Calculated properties

crystal  symmetry  case  theory  result  measured
CuSiO2F2  Cmcm  -  r2SCAN+rVV10  ρ 3.84 g/cm3; decomposition energy (negative if stable) 10 meV per atom; energy of cohesion 5.18 eV per atom  -
rhombohedral K3O2H  R3c  start: HSE06  derived from G0W0 from HSE06  G0W0 correction to the HSE06 band gap 1.31 eV  -
Ba2FeO4  C2/m  -  DFT (r2SCAN)  volume 16.1 Å³/atom  -
trigonal SiO2 (silicon(IV) oxide)  P3_121  -  hybrid DFT (HSE06)  computed energy band gap 7.62 eV  SiO2 (α-quartz, P3121): band gap = 8.9 eV
tetragonal AuRh3Mn4  I4/mmm  -  DFT (r2SCAN)  formation enthalpy -0.42 eV per atom  -
K5Ag2Se2Cl3  I4/mmm  -  r2SCAN, harmonic  min ω_opt(Γ) (r2SCAN, < 0 if imaginary) 25 cm⁻¹; highest q = 0 phonon frequency from the analytic part of the r2SCAN dynamical matrix 193 cm⁻¹; r2SCAN frequency of the softest cell-doubling mode (imaginary shown as negative) 11 cm⁻¹; frequency of the most unstable phonon mode from r2SCAN (negative, or 0 if all modes are stable) 0 cm⁻¹; highest frequency in the r²SCAN phonon dispersion 211 cm⁻¹; average phonon frequency ⟨ω⟩ calculated with r2SCAN 106 cm⁻¹  -
monoclinic TaLi4O4F  C2/m  -  DFT (r2SCAN)  formation enthalpy -2.75 eV per atom  -
orthorhombic NaRbTe3  Cmc2_1  -  hybrid DFT (HSE06)  computed lowest direct bandgap 1.45 eV  -
KAuTe  Pmma  -  r2SCAN+rVV10  formation enthalpy -0.72 eV per atom  -
monoclinic FeMn3U2Ge4  C2/m  -  DFT (r2SCAN)  magnetization M 0.82 Bohr magnetons per atom  -
tetragonal Cu2RbO3  I4_1/amd  -  DFT (r2SCAN)  formation enthalpy -0.96 eV per atom  -
triclinic FeBa2NaS4  P-1  -  DFT (r2SCAN)  computed lowest direct bandgap 1.52 eV  -
trigonal Li5Te2Br  P3m1  -  DFT (r2SCAN)  electronic dielectric permittivity ε_el (r2SCAN meta-GGA) 3.96  -
CaBe2N2  I4/mcm  -  r2SCANh  computed lowest direct bandgap 3.73 eV; ρ 2.74 g/cm3; decomposition energy (negative if stable) -95 meV per atom  -
trigonal NiB2S2  P3m1  -  DFT-PBE  volume 11.5 Å³/atom  -
orthorhombic GaAuBr4  C222_1  -  DFT (r2SCAN)  formation enthalpy -0.66 eV per atom  -
orthorhombic RhTaP  Pnma  -  DFT (r2SCAN)  G-modulus 81.3 GPa; Young's modulus of elasticity 221 GPa  -
tetragonal AuRbF2  I4/mcm  -  DFT (r2SCAN)  volume 20.1 Å³/atom  -
orthorhombic InLaS3  Pnma  -  r2SCANh  formation enthalpy -1.68 eV per atom  -
cubic InRu2Pa  Fm-3m  -  DFT (r2SCAN)  formation enthalpy -0.43 eV per atom  -
tetragonal Li2ZnI4 (lithium tetraiodozincate)  I-4  -  r2SCANh  volume 35.2 Å³/atom  Li2ZnI4 (Pnma): volume = 31.79 Å³/atom (diffraction)
monoclinic Sb2C6AsF9  Pm  -  r2SCAN+rVV10  ρ 3.76 g/cm3; decomposition energy (negative if stable) 30 meV per atom; energy of cohesion 5.09 eV per atom  -
tetragonal Au4Mg5Sc  P4/m  -  DFT (r2SCAN)  bulk modulus 82 GPa  -
tetragonal VNaO2F2  I4_1md  -  r2SCAN+rVV10  ρ 3.56 g/cm3; decomposition energy (negative if stable) 114 meV per atom; energy of cohesion 4.99 eV per atom  -